DFT results

crystal, symmetry, method, result, expt.
antifluorite sodium oxide, -, rVV10, average volume per atom 14.3 A^3/atom, volume = 14.25 Å³/atom (diffraction)
corundum-type V2O3, R-3c, GGA-PBEsol, lattice parameter a 4.777 angstrom; c-axis length 14.230 angstrom, "a = 4.952, c = 14.003 Å (corundum, single crystal, metallic phase)"